We ran DFT (LDA) on CaMg2AsN (C2/m) and found that its average volume per atom is 20.4 Å^3/atom.

We ran HSE06@PBE on Sb incorporated on the Cd sublattice in a sheet of CdCl2 (cadmium chloride) (with 14.3% antimony) and found that its E_vac − E_CBM is 3.58 eV.

In experiments on Sb2Se3 (orthorhombic, Pbnm setting, Pnma), the ionisation energy is 5.13 eV ((100) face, XPS valence band edge and secondary electron cut-off). When a 2D form of orthorhombic Sb2Se3 (antimony selenide) (Pnma) (2-layer-thick film) is calculated with PBE0@PBE, the ionization potential is 5.58 eV.

We ran DFT-r2SCAN on a neutral Ti antisite on the Hf site in cubic Hf3TiN4 (Pm-3m) (pure-element reservoirs, 32-atom supercell) (remark: doubtful) and found that its formation energy is 0.07 eV.

When a neutral Pb vacancy in cubic PbGe (F-43m) (supercell size: 32 atoms) is calculated with DFT-PBE, the avg. 1NN radial relaxation around the defect (+ outward, − inward) is -0.930 Å and the greatest distance moved by any host atom is 3.145 Å.

We ran DFT-PBEsol on the trigonal CdZnSSe(11-20) surface (P3m1) (film 4.0 angstroms in thickness) and found that its mean distance to the closest neighbouring atom is 2.331 Å, its slab thickness between the outermost nuclei is 2.432 Å and its shortest interatomic distance d_min is 2.252 Å.

When the (100) surface plane of orthorhombic SrI2 (strontium iodide) (Pnma) (film 6.3 angstroms in thickness) is calculated with HSE06@PBE, the ionization potential is 7.04 eV.

When the trigonal PbSiC2(11-20) surface (P3m1) (film 3.4 angstroms in thickness) is calculated with DFT-HSE06, the E_vac − E_CBM is 3.98 eV.

We ran DFT-r2SCAN on Nb incorporated on the Hf sublattice (site 1 of 4) in monoclinic Hf4ZrTiN6 (Cm) (with 25% niobium) and found that its lattice parameter along the a axis is 16.31 Å, its unit cell dimension b is 3.168 Å, its c-axis length is 5.516 Å, its average bond length at the dopant site (6 nearest neighbors) is 2.258 Å and its per-atom volume change ΔV/V_0 is -1.165 %.

When monoclinic RuPtGeSi (P21) is calculated with DFT-PBE, the lowest optical phonon frequency at Γ (imaginary shown as negative) is 62.44 cm-1.

We ran DFT-PBEsol on monoclinic Au3CuSn4 (P2/m) and found that its formation enthalpy is -0.18 eV atom⁻¹.

When the trigonal Al2NP(11-20) surface (P3m1) (film 15.7 angstroms in thickness) is calculated with DFT-HSE06, the calculated E_g^dir is 1.325 eV.

When monoclinic HfZrGe2O8 (C2) is calculated with HSE06@PBE, the calculated width of the largest electronic gap close to E_F is 6.136 eV and the calculated highest occupied to lowest unoccupied eigenvalue gap is 6.136 eV.

When the double perovskite strontium magnesium tungstate(100) surface (I4/m) (film 5.5 angstroms in thickness) is calculated with HSE06@PBE, the E_vac − E_CBM is 1.45 eV.

When SnO (P4/nmm) is measured, the ionisation energy is 4.65 eV (film, p-type, measured in air, photoelectron spectroscopy in air). We ran rev-vdW-DF2 on a 2D form of orthorhombic SnO (tin monoxide) (Pmn21) (number of layers: 1) and found that its ionization potential is 5.59 eV.

We ran DFT-PBEsol on orthorhombic Mg2CuZnO4 (Pmmm) and found that its ρ is 5.339 g/cm3, its mean distance to the closest neighbouring atom is 2.087 Å, its lattice parameter along the a axis is 3.001 Å, its unit cell dimension b is 4.175 Å, its c-axis length is 5.997 Å and its average bond length from Mg to its 6 closest atoms is 2.110 Å.

We ran PET-MAD-S 1.6 (machine-learned potential) on tetragonal ZrCuSiP (P4/nmm) and found that its formation enthalpy is -0.79 eV atom⁻¹.

When triclinic WMo3S8 (P1) is calculated with PBE+D3(BJ), the lattice parameter along the a axis is 3.155 Å, the unit cell dimension b is 5.464 Å and the c-axis length is 12.15 Å.

When Pt2Mo-type MoNi2 is calculated with DFT-PBE, the density of states within about 0.2 eV of the Fermi energy is 0.708 states/eV per atom and the average electron speed at the Fermi level is 3.883 10⁵ m/s.

We ran DFT-PBEsol on a neutral N vacancy in cubic Zr4CN3 (Pm-3m) (supercell size: 32 atoms) and found that its avg. 1NN radial relaxation around the defect (+ outward, − inward) is 0.086 Å and its greatest distance moved by any host atom is 0.087 Å.

We ran DFT-PBEsol on Sb incorporated on the Ge sublattice (site 1 of 2) in orthorhombic GeSe2 (germanium diselenide) (Fdd2) (substitution level 1/12) and found that its ΔE_sub is 0.71 eV.

When monoclinic Sn5S3Se7 (Cm) is calculated with PET-OMAD-S+D3(BJ) (machine-learned potential), the Hill shear modulus is 21.34 GPa, the aggregate Young's modulus Y (VRH) is 54.84 GPa and the VRH Poisson's ratio is 0.285.

We ran PBE+D3(BJ) on monoclinic Al6As4SbP (Cm) (remark: doubtful) and found that its m_e* is 0.33 m0.

When a slab model of the (110) surface of Au5Ag (~8 Å thick ({210} of the parent cubic lattice)) is calculated with rev-vdW-DF2, the work function φ is 5.13 eV.

We ran PW91 on orthorhombic MoGeSi (Cmcm) (remark: doubtful) and found that its density of states within about 0.2 eV of the Fermi energy is 0.139 states/eV per atom.

When a neutral In vacancy (next to 3 As and 1 P) in trigonal In3P2As (P3m1) (pure-element reservoirs, 24-atom supercell) is calculated with DFT-PBEsol (remark: doubtful: it includes the strain energy of another functional's geometry), the formation energy is 3.67 eV.

We ran DFT-PBE on the (11-20) surface of CdSnP2 (R3m) (8.5 Å film) and found that its mean distance to the closest neighbouring atom is 2.504 Å, its slab thickness between the outermost nuclei is 7.278 Å and its shortest interatomic distance d_min is 2.430 Å.

When Al incorporated on the Zn sublattice in orthorhombic Mg2Zn2S3Te (Amm2) (substitution level 1/8) is calculated with PET-OMAD-S (machine-learned potential), the ΔE_sub is 0.17 eV.

We ran PET-MAD-S 1.6 (machine-learned potential) on the tetragonal HfZr2N3(110) surface (I4/mmm) (film 9.1 angstroms in thickness) and found that its specific surface energy is 1.40 J m⁻².

We ran PBE+D3(BJ) on a 2D form of trigonal Pd3P2S8 (palladium thiophosphate) (P-3m1) (number of layers: 1) (remark: doubtful) and found that its directional harmonic mean hole mass ⟨1/m_h*⟩⁻¹ is 1.077 m0.

We ran PET-OMat-S (machine-learned potential) on rhombohedral In3Al2P4As (R3m) and found that its lowest optical phonon frequency at Γ (imaginary shown as negative) is 37.86 cm-1.

When rhombohedral GeSb2Se4 (R3m) is calculated with r2SCAN+rVV10 (remark: doubtful: it includes the strain energy of another functional's geometry), the formation enthalpy is -0.23 eV atom⁻¹.